DFT results

Li₄SbFe₃O₈ (C2/m, monoclinic) was studied in PBE+U, where its net magnetic moment μ equals 0.19 Bohr magnetons per atom. In6PAs2Sb3 (Cm) (+0.5% biaxial strain in the (100) plane) was studied in DFT (r2SCAN), where its average DOS within approximately ±0.4 eV of the Fermi level equals 0.401 states/eV per atom, its strain energy per atom equals 0.352 meV atom⁻¹ and its average in-plane stress (σ_xx + σ_yy)/2 (tensile > 0) equals 0.501 GPa. Within DFT (r2SCAN), ordered Cd₀.₅Zn₀.₅Te (R3m, rhombohedral) is found to have an E − E(P3m1) of -4.28 meV atom⁻¹. Within AM05, tellurium (Pm-3m, cubic) is found to have a theoretical E_gap of 0.00 eV. As measured, Te (P3121) has a band gap of 0.33 eV (298 K). Within PET-MAD-S 1.6 (machine-learned potential), Sc2Al3BN6 (Cm) is found to have a ΔE_f of -1.41 eV/atom. Within DFT-PBE, a sheet of GeGa2Te4 (remark: doubtful) is found to have a work function φ of 4.97 eV. ordered SrZr₀.₅Ti₀.₅O₃ (Pmm2, orthorhombic) was studied in AM05, where its theoretical min. direct gap equals 2.879 eV. CuScF₂I₂ (P4mm, tetragonal) was studied in DFT (LDA) (remark: doubtful: the gap is so narrow that the bands may be crossed or inverted), where its theoretical E_gap equals 0.11 eV. cesium monoxide (R-3m, rhombohedral) was studied in PET-OMat-S (machine-learned potential), where its atomic volume equals 39.2 Å^3/atom. When it is measured, the volume is 33.10 Å³/atom (diffraction). Within CHGNet 0.3.0 (machine-learned potential), Na2CoNiO4 (P-3m1) (remark: without LO-TO splitting) is found to have a maximum zone-center phonon frequency (no LO-TO splitting) of 510 cm-1. PtHgO₂ (P2₁/c, monoclinic) ([010] axis strained uniaxially by +2%) was studied in DFT-PBEsol, where its distance from O to its farthest first-shell neighbor equals 2.149 Å and its ⟨ε_⊥⟩ equals -0.798 %. CaCdO2 (P4/mmm) (+3.6% biaxial strain in the (001) plane) was studied in DFT (LDA), where its theoretical min. direct gap equals 1.219 eV. Experiment gives unstrained Cd0.5Ca0.5O (alloy, Fm-3m) an optical gap of 2.83 eV. MoRuSi (F-43m) was studied in SevenNet-l3i5 (machine-learned potential), where its bulk elastic modulus equals 205 GPa. rock-salt titanium monocarbide (pressure: 7.5 GPa) was studied in DFT-PBEsol (remark: without LO-TO splitting), where its maximum zone-center phonon frequency (no LO-TO splitting) equals 568 cm-1. BaPbSn2O6 (Amm2) (+0.5% biaxial strain in the (001) plane) was studied in DFT-PBEsol, where its atomic volume equals 14.0 Å^3/atom. ordered Cd₀.₇₅Zn₀.₂₅Te (P3m1, trigonal) was studied in Stillinger-Weber (force field) (remark: without LO-TO splitting), where its maximum zone-center phonon frequency (no LO-TO splitting) equals 261 cm-1. AgCrTaO₅ (C2/c, monoclinic) was studied in PBE+U, where its net magnetic moment μ equals 0.25 Bohr magnetons per atom. Within DFT-PBEsol, CrHfCN (R3m, rhombohedral) (remark: not the ground state) is found to have an average DOS within approximately ±0.2 eV of the Fermi level of 0.549 states/eV per atom, an avg. Fermi velocity v_F of 3.058 10⁵ m/s, a spin polarisation near the Fermi level of 51.78 % and a largest single-site spin moment (m_max) of 2.214 μ_B. Within DFT (r2SCAN), HfZrTaNb₂N₅ (Imm2, orthorhombic) is found to have an average DOS within approximately ±0.2 eV of the Fermi level of 0.377 states/eV per atom. Within PET-OMat-S (machine-learned potential), L10 NiFe (P4/mmm) (+1% biaxial strain in the (001) plane) (remark: without LO-TO splitting) is found to have a maximum zone-center phonon frequency (no LO-TO splitting) of 280 cm-1. Within MACE-MPA-0 (machine-learned potential), HfFeH₂ (Cmmm, orthorhombic) is found to have a ΔE_f of -0.26 eV/atom. BaPbZr₂O₆ (P4/mmm, tetragonal) was studied in LAK, where its atomic volume equals 15.0 Å^3/atom. Fe₂PtNi (Cmmm, orthorhombic) ((010)-plane biaxial strain: -2%) was studied in DFT-PBE, where its net magnetic moment μ equals 1.57 Bohr magnetons per atom. Within DFT (r2SCAN), ordered ZnSe₀.₅Te₀.₅ (P3m1, trigonal) is found to have a ΔE_f of -0.67 eV/atom.